Simulation summary

Crystal & Space group & System & measured & Functional & Remark & Result \\
\hline
Fe3As & Pm-3m & (111) surface, 6.2 Å film & - & HSEsol & - & net spin moment 2.25 μB per atom \\
Ag$_{2}$SiS$_{3}$ & Cmc2$_{1}$ & iron at the silicon position, 1 of 6 replaced & - & LDA & doubtful: it includes the strain energy of another functional's geometry & ΔE$_{sub}$ 1.49 eV \\
IrCo5 & Cm & (010) surface, 7.6 Å film & - & GAM & - & WF 4.27 eV \\
NbCoCuIn & F$\bar{4}$3m & - & - & TASK & - & calculated occupied-unoccupied gap 0.182 eV \\
Sc3In3Al2N8 & P3m1 & neutral Sc-on-Al antisite (site 1 of 2), 32-atom cell, from the pure elements & - & MACE-MPA-0 (machine-learned potential) & - & formation enthalpy -0.48 eV \\
MgY$_{2}$Rh$_{4}$P$_{3}$ & C222 & lutetium at the yttrium position, 1 of 6 replaced & - & PBEsol & doubtful: it relaxed to a cell whose proportions differ from the given one's by over 8% & DOS within ~0.4 eV of E$_{F}$ 0.443 states/eV per atom \\
MnNi$_{2}$Al$_{3}$ (110) surface & P4/mmm & 7.9 Å thick film & - & PBEsol & - & net spin moment 0.45 μB per atom \\
Rb2CdF2Cl2 & I4/mmm & (100) surface, 4.6 Å film & - & r²SCAN & - & γ$_{surf}$ 0.29 J/m2 \\
3R beta-CuCNS & - & ruthenium at the copper position, 1 of 8 replaced & undoped CuCNS (beta, hexagonal (rhombohedral), R3m): band gap = 3.6 eV (powder, UV-visible absorption) & r2SCAN+rVV10 & doubtful & calculated max. energy gap near E$_{F}$ 0.828 eV \\
Sr$_{2}$AgCuO$_{4}$ & P4/mmm & - & - & PBEsol & - & second-order elastic constant C$_{44}$ 39.76 GPa; ν$_{VRH}$ 0.271; polycrystalline longitudinal sound velocity 5.596 km s⁻¹; S-wave velocity of the polycrystalline material 3.136 km s⁻¹; Debye temperature (elastic) 433.5 K \\
AgCu$_{6}$ (110) surface & Immm & 6.3 Å thick film & - & SG4 & doubtful: it includes the strain energy of another functional's geometry & γ$_{surf}$ 1.50 J/m2 \\
zincblende BeS & - & bismuth at the beryllium position, x_Bi = 6.25% & undoped BeS (F-43m): band gap = 5.5 eV & HSE06 & - & calculated max. energy gap near E$_{F}$ 2.383 eV; calculated occupied-unoccupied gap 0.000 eV \\
LaNi$_{2}$In & P6$_{3}$/mmc & strontium at the lanthanum position, 1 of 8 replaced & - & r2SCAN+SOC & doubtful: it includes the strain energy of another functional's geometry & ΔE$_{sub}$ 0.76 eV \\
TiCoAl$_{2}$ (11$\bar{2}$0) surface & R$\bar{3}$m & 4.1 Å thick film & - & r²SCAN & - & net spin moment 0.67 μB per atom \\
YRuAl11 & P-1 & neutral Y-on-Al antisite (next to 10 Al), 26-atom cell, from the pure elements & - & HSE06 & doubtful: it includes the strain energy of another functional's geometry & formation enthalpy 0.75 eV \\
VIr & C2/m & - & - & r²SCAN & - & DOS within ~0.4 eV of E$_{F}$ 1.028 states/eV per atom \\